Calculated properties

crystal; space group; functional; theoretical band gap [eV]; experimental value
SrSn2As2; R-3m; HSE06; 0.00; -
anti-Ruddlesden-Popper Sr4P2O; I4/mmm; DD-RSH-CAM with spin-orbit coupling; 2.19; -
Ba3Pb5S8; R3m; r2SCAN; 1.75; -
Lu3AlO6; R-3; HSE06; 6.13; -
Sr2Mg7P; P-3; r2SCAN; 0.00; -
rock salt LiH; -; HSE06; 3.99; -
LaPd2P2; I4/mmm; optB86b-vdW; 0.00; -
CsCuCdS2; Cm; r2SCAN; 1.39; -
NaBi3O4I2; Amm2; HSE06; 2.67; -
Sr2AgPBr2; R-3m; HSE06; 1.36; -
kesterite Cu2ZnGeSe4; -; HSE06; 1.05; band gap 1.38 eV (powder, diffuse reflectance)
PI3; P63cm; HSE06; 2.62; -
RbGe3TaO9; P-6c2; r2SCAN+rVV10; 4.35; -
BeGa2O4; P21/m; HSE06; 4.68; -
BiMoSbO6; Pca21; HSE06; 2.78; -
Ge3TeI2Br2; Cm; r2SCAN+rVV10; 1.55; -